compound, symmetry, system, experiment, method, remark, result
β-zinc pyrophosphate, -, -, "Zn2P2O7 (α, C2/c): density 4.1 g/cm³ (directly measured density)", DFT-PBE, -, density ρ 4.100 g/cc; mean NN distance 1.633 Å; unit-cell parameter a 6.675 Å; lattice constant b 8.390 Å; length of lattice vector c 4.568 Å; cell angle beta (conventional cell) 105.2 °
FePtNi2, Pmma, -2.4% uniaxial strain along [100], -, DFT-PBEsol, -, unit-cell parameter a 5.109 Å; lattice constant b 3.592 Å; length of lattice vector c 5.162 Å; density ρ 12.91 g/cc; mean NN distance 2.461 Å; shortest Fe–neighbor distance in the first coordination shell 2.396 Å
NiCoAl2, P4/mmm, -, -, DFT-PBE, -, N(E) within ~0.2 eV of EF 0.594 states/eV per atom; mean Fermi speed 3.464 10⁵ m/s
B2 CoAl, Pm-3m, +2% uniaxial strain along [111], -, EAM (force field), -, energy relative to the unstrained structure 3.918 meV atom⁻¹; uniaxial stress (tension positive) 5.587 GPa
MgLi2, Fd-3m, -, -, vdW-DF, -, formation enthalpy -0.01 eV per atom
ordered In0.375Ga0.375Al0.25As, P3m1, biaxially strained by -2.4% in the (0001) plane, -, DFT-PBE, -, unit-cell parameter a 4.069 Å; length of lattice vector c 27.83 Å; density ρ 5.023 g/cc; mean NN distance 2.513 Å; shortest Ga–neighbor distance in the first coordination shell 2.494 Å; distance from Ga to its farthest first-shell neighbor 2.510 Å
ordered Ge0.5Si0.5O2, Cmmm, biaxially strained by +2% in the (001) plane, -, DFT-PBEsol, -, unit-cell parameter a 6.183 Å; lattice constant b 6.252 Å; length of lattice vector c 2.755 Å; density ρ 5.136 g/cc; mean NN distance 1.822 Å; shortest O–neighbor distance in the first coordination shell 1.794 Å
MoP (molybdenum phosphide), I41md, -, "MoP (WC-type hexagonal, P-6m2): bulk modulus 213 GPa (powder, 300 K, high-pressure synchrotron XRD)", DFT-PBEsol, -, bulk modulus 239 GPa
hexagonal lithium iodide, -, biaxially strained by -2.25% in the (0001) plane, unstrained LiI (Fm-3m): volume 27.00 Å³/atom (diffraction), PET-MAD-S 1.6 (machine-learned potential), -, volume 31.9 Å³ per atom
ScAl5N6, C2/m, -, -, DFT-PBEsol, -, shear sound speed (polycrystalline) 6.850 km s⁻¹; θD from the mean sound velocity 1089 K
Sc3BN4, R-3m, -, -, DFT-PBEsol, -, computed band gap 0.00 eV
WMo2, Fmmm, -, -, SevenNet-l3i5 (machine-learned potential), without LO-TO splitting, highest-frequency Γ mode without LO–TO splitting 219 cm-1